First-principles data

With vdW-DF, we obtain for WTi3CN (space group Amm2) a V/N of 13 Å³/atom. With hybrid DFT (HSE06), we obtain for Zn2Ga2Sn2Sb5As (space group C2) a V/N of 30 Å³/atom. With PET-OMAD-S (machine-learned potential), we obtain for CdZn3S3Te (space group Cm) (+3% uniaxial strain parallel to [100]) a V/N of 23 Å³/atom. Calculations on NiAu2Zn3 (space group P4/mmm) with DFT (r2SCAN) yield a V/N of 14 Å³/atom. Calculations on SrMoF6 (space group P312) with HISS yield a V/N of 17 Å³/atom. Calculations on α-Zr (space group P63/mmc) with SCAN+rVV10 yield a V/N of 23 Å³/atom. Measurements on it find a volume of 23.28 Å³/atom (diffraction). With PET-MAD-S 1.6 (machine-learned potential), we obtain for Cs2LiWF6 (space group Fm-3m) a V/N of 16 Å³/atom. Calculations on YAu (space group Cmcm) with hybrid DFT (HSE06) yield a V/N of 24 Å³/atom. Experiment gives YAu (Pm-3m) a volume of 22.54 Å³/atom (diffraction).